How well do first-principles methods describe CsGd2Ag3Se5 (Cmcm)?

### Volume
| source | value | notes |
|---|---|---|
| r2SCAN+rVV10 | 26.28 Å³/atom | calculated |
| PBE+U | 27.45 Å³/atom | calculated |
| experiment | 26.35 Å³/atom | diffraction |